Simulation summary

[r2SCAN0] CuSiO3·H2O [#148]: magnetic moment per atom = 0.12 μB/atom
[HSEsol] Sm-211 (BaSm2CuO5) (remark: in its own antiferromagnetic order; 4f moments left out): magnetic moment per atom = 0.00 μB/atom
[SCAN] ZrAu2 [#139]: magnetic moment per atom = 0.06 μB/atom
[DFT-HSE06] gadolinium vanadate [#141] (remark: in its own antiferromagnetic order): magnetic moment per atom = 0.00 μB/atom
[r2SCAN+D4] LiFePO4 [Pnma] (remark: in its own antiferromagnetic order): magnetic moment per atom = 0.00 μB/atom [expt.: saturation moment per atom = 0.6286 μB (orthorhombic olivine, single crystal, in a saturating field, 5 K, pulsed-field magnetization)]
[DFT-r2SCAN] GdPd3 [Pm-3m] (remark: in its own antiferromagnetic order): magnetic moment per atom = 0.00 μB/atom [expt.: saturation moment per atom = 1.75 μB (cubic AuCu3 type, 1.8 K, isothermal magnetisation)]
[r2SCAN+D3] orthorhombic lanthanum ferrite (remark: in its own antiferromagnetic order): magnetic moment per atom = 0.00 μB/atom [expt.: saturation moment per atom = 0.0088 μB (orthorhombic perovskite, single crystal, in a saturating field, weak ferromagnetic moment of canted antiferromagnet)]
[HSEsol] FeB-type LaSi [Pnma]: magnetic moment per atom = 0.00 μB/atom